## YGaF6 [Fm-3m]
DFT-PBEsol results
cell volume per atom: 17 Å^3/atom

## WCr10 [C2/m], +1% biaxial strain in the (010) plane
PET-MAD-S 1.6 (machine-learned potential) results
cell volume per atom: 12 Å^3/atom

## Si5C3 [P-4m2], at 3 GPa
vdW-DF-C09 results
cell volume per atom: 12 Å^3/atom

## BiP [Pnma], at 0.5 GPa
DFT-r2SCAN results
cell volume per atom: 24 Å^3/atom

## CrRh2S4 [Fd-3m]
DFT-PBEsol results
cell volume per atom: 17 Å^3/atom

## β-ZrSi [Cmcm], +2.25% uniaxial strain along [100]
HISS results
cell volume per atom: 18 Å^3/atom
measured: unstrained ZrSi (Cmcm): volume = 17.49 Å³/atom (diffraction)

## KAlTe2 [P4_2/m]
SevenNet-l3i5+D3(BJ) (machine-learned potential) results
cell volume per atom: 46 Å^3/atom

## kyanite (Al2SiO5) [P-1], -0.8% uniaxial strain along [100]
PET-OMAD-S (machine-learned potential) results
cell volume per atom: 9 Å^3/atom
measured: unstrained Al2SiO5 (P-1): volume = 9.17 Å³/atom (298 K, diffraction)

## C6H7N3OS [P2_1/c], at 3 GPa
r²SCAN+D3(BJ)-ATM results
cell volume per atom: 9 Å^3/atom
measured: C6H7N3OS (P21/c) at ambient pressure: volume = 10.95 Å³/atom (293 K, diffraction)

## BaSrNb4O12 [P2/m]
SevenNet-l3i5 (machine-learned potential) results
cell volume per atom: 14 Å^3/atom

## Li4In2Al2Se3S5 [P1]
DFT-PBEsol results
cell volume per atom: 22 Å^3/atom

## NaNbO3 [P4mm]
PET-OMAD-S (machine-learned potential) results
cell volume per atom: 12 Å^3/atom
measured: NaNbO3 (Pbcm): volume = 11.88 Å³/atom (diffraction)

## CuZn2P2O8 [P-1], -3.6% biaxial strain in the (100) plane
DFT-PBEsol results
cell volume per atom: 11 Å^3/atom

## Mo2Ti3Hf2N7 [R3m]
PET-OMat-S (machine-learned potential) results
cell volume per atom: 10 Å^3/atom

## C2Cl2FNS [P212121], +2.4% biaxial strain in the (001) plane
r²SCAN+D3(BJ) results
cell volume per atom: 20 Å^3/atom
measured: unstrained C2Cl2FNS (P212121): volume = 20.56 Å³/atom (193 K, diffraction)

## CaHfNb2O8 [I-4m2]
DFT-PBEsol results
cell volume per atom: 14 Å^3/atom